DFT results

[r2SCAN+rVV10] Al6SSe3Te2 (Cm): calculated Eg = 1.4 eV
[DFT-r2SCAN] C4MoZr3 (C2/m), [001] axis strained uniaxially by +1.5%: calculated Eg = 0.0 eV
[PBE+D3] AuKO2 (Cmcm), uniaxial [001] strain of +2%, laterally clamped: calculated Eg = 1.3 eV
[PBE0] wurtzite AlP (P63mc): calculated Eg = 3.4 eV; vs experiment: AlP (F-43m): band gap 2.45 eV (300 K, indirect absorption edge)